{"formula": "SeO2", "sg": "P4_2/mbc", "case": "ε_[100] = -2.4%, uniaxial", "xc": "rev-vdW-DF2", "V/N [Å^3/atom]": 14.6, "experimental value": "unstrained SeO2 (P42/mbc): volume = 14.58 Å³/atom (139 K, diffraction)"}
{"formula": "SiH3BrClF", "sg": "Pnma", "xc": "r2SCAN+D3(BJ)", "V/N [Å^3/atom]": 18.3}
{"formula": "Pt5Ni2Si2Ge2", "sg": "P3m1", "xc": "PBEsol", "V/N [Å^3/atom]": 15.0}
{"formula": "Sr2AgBi", "sg": "P4/mmm", "case": "relaxed from P4/mmm polymorph 2", "xc": "r²SCAN", "V/N [Å^3/atom]": 32.4}
{"formula": "MoW6", "sg": "C2/m", "case": "pressure: 6 GPa", "xc": "GFN1-xTB (tight binding)", "V/N [Å^3/atom]": 16.9}
{"formula": "SbGaF6", "sg": "R-3", "xc": "r²SCAN", "V/N [Å^3/atom]": 14.1}
{"formula": "C8H19AlCl2N2", "sg": "P2_1", "xc": "rVV10", "V/N [Å^3/atom]": 9.3, "experimental value": "volume = 9.81 Å³/atom (100 K, diffraction)"}
{"formula": "Zr2Sc4FeAs2", "sg": "Amm2", "xc": "r²SCAN", "V/N [Å^3/atom]": 19.7}
{"formula": "Na2HCl", "sg": "P4/mmm", "xc": "HSE06", "V/N [Å^3/atom]": 19.7}
{"formula": "W2Ru3Ni", "sg": "Cm", "case": "-1.2% (100) biaxial strain", "xc": "PBEsol", "V/N [Å^3/atom]": 13.6}
{"formula": "Rb2TeCl4Br2", "sg": "I4/mmm", "xc": "SCAN", "V/N [Å^3/atom]": 31.6}
{"formula": "Np2Pt2In", "sg": "P4/mbm", "xc": "MACE-MPA-0 (machine-learned potential)", "remark": "not the ground state", "V/N [Å^3/atom]": 22.5}
{"formula": "MoP2", "sg": "Cmc21", "case": "-0.8% biaxial strain in the (001) plane", "xc": "PBEsol", "V/N [Å^3/atom]": 14.2}
{"formula": "AgTeS2", "sg": "Pmn21", "xc": "HSE06", "V/N [Å^3/atom]": 25.0}
{"formula": "Ni2In", "sg": "P-3m1", "xc": "r²SCAN", "V/N [Å^3/atom]": 13.5, "experimental value": "Ni2In (P63/mmc): volume = 13.56 Å³/atom (diffraction)"}
{"formula": "Co4Ga", "sg": "I4/m", "case": "magnetic moments reversed on every other (001) plane", "xc": "PBEsol", "V/N [Å^3/atom]": 10.5}
{"formula": "CuGaSi2O6", "sg": "R3", "xc": "SevenNet-l3i5 (machine-learned potential)", "V/N [Å^3/atom]": 9.1}
{"formula": "ordered Ti0.75Hf0.25C", "sg": "Cmmm", "xc": "GFN1-xTB (tight binding)", "V/N [Å^3/atom]": 10.3}
{"formula": "K2NiF4-type Ba2SnO4", "case": "ε_[110] = +2%, uniaxial", "xc": "PET-OMAD-S (machine-learned potential)", "V/N [Å^3/atom]": 16.4, "experimental value": "unstrained Ba2SnO4 (I4/mmm): volume = 16.17 Å³/atom (diffraction)"}
{"formula": "MgSc2O", "sg": "R-3m", "xc": "r2SCAN+rVV10", "V/N [Å^3/atom]": 17.1}
{"formula": "HfSnSe2Te2", "sg": "P3m1", "case": "pressure: 1.5 GPa", "xc": "r2SCAN+D3(BJ)", "V/N [Å^3/atom]": 27.4}
{"formula": "VRh3", "sg": "Pm-3m", "case": "+1.6% biaxial strain in the (001) plane", "xc": "r²SCAN", "V/N [Å^3/atom]": 13.7, "experimental value": "unstrained VRh3 (Pm-3m): volume = 13.55 Å³/atom (diffraction)"}
{"formula": "Fe2RhCo2NiGa2", "sg": "P-4m2", "xc": "r²SCAN", "V/N [Å^3/atom]": 12.2}
{"formula": "Sb2STe2", "sg": "P2/m", "case": "+2% uniaxial strain along [010]", "xc": "HSE06+D3", "V/N [Å^3/atom]": 30.1}